Compound, Space group, Case, lab value, Method, Remark, Result
TiMnO4, I-4m2, -, -, r2SCAN, -, lattice parameter a 3.738 Å; c-axis lattice parameter 9.348 Å; ρ 4.241 g/cm³; ⟨dNN⟩ 1.895 Å; minimum atomic pair distance r_min 1.881 Å
MgLaPd2, R-3m, -, -, r2SCAN, -, lattice parameter a 4.535 Å; c-axis lattice parameter 14.67 Å
Sr2SnF8, C2/m, "Sb_Sn, 1 in 4", -, HSE06, -, lattice parameter a 10.23 Å; cell length b 7.735 Å; c-axis lattice parameter 4.751 Å; mean distance between the dopant and its 6 nearest neighbours 2.034 Å; relative change in volume per atom 0.743 %
SrWO4 (strontium tungstate), C2/c, "Re_W, 1 in 4", -, HSE06, -, lattice parameter a 5.449 Å; c-axis lattice parameter 12.01 Å; mean distance between the dopant and its 4 nearest neighbours 1.776 Å; relative change in volume per atom 0.184 %
MgPSe3, R-3, -, "a = 6.392, c = 20.146 Å (295 K, powder X-ray diffraction)", HSE06+D3, -, lattice parameter a 6.372 Å; c-axis lattice parameter 20.64 Å; ρ 4.010 g/cm³; ⟨dNN⟩ 2.294 Å; average layer-to-layer distance 6.881 Å
Sc4BiS2, P21/m, "Pb_Bi, 1 in 4", -, r2SCAN, -, lattice parameter a 3.848 Å; cell length b 12.44 Å; c-axis lattice parameter 6.392 Å; mean distance between the dopant and its 8 nearest neighbours 3.057 Å; relative change in volume per atom -0.043 %
kesterite Cu2ZnGeS4, I-4, "Be substituting for Cu (site 1 of 2), 1 in 8", -, r2SCAN, -, lattice parameter a 5.316 Å; c-axis lattice parameter 10.49 Å; mean distance between the dopant and its 4 nearest neighbours 2.154 Å; relative change in volume per atom -0.004 %
Fe3Pt4Ni4, Immm, -, -, r2SCAN, -, lattice parameter a 2.692 Å; cell length b 3.557 Å; c-axis lattice parameter 29.58 Å; ρ 13.86 g/cm³; ⟨dNN⟩ 2.555 Å; mean separation ⟨d⟩ between iron and its 12 closest neighbors 2.641 Å
W4Ni9, R-3m, -, -, r2SCAN, -, lattice parameter a 4.625 Å; c-axis lattice parameter 25.06 Å; ρ 13.56 g/cm³; ⟨dNN⟩ 2.386 Å; minimum atomic pair distance r_min 2.295 Å
BaCo3NiO8, R-3m, -, -, r2SCAN, -, lattice parameter a 5.599 Å; c-axis lattice parameter 18.62 Å
Fe (iron), Fm-3m, -, a = 3.6 Å (γ (fcc)), PBEsol, doubtful, lattice parameter a 10.27 Å
Zn2Cr3AlSe8, R-3m, -, -, r2SCAN, -, lattice parameter a 7.462 Å; c-axis lattice parameter 18.26 Å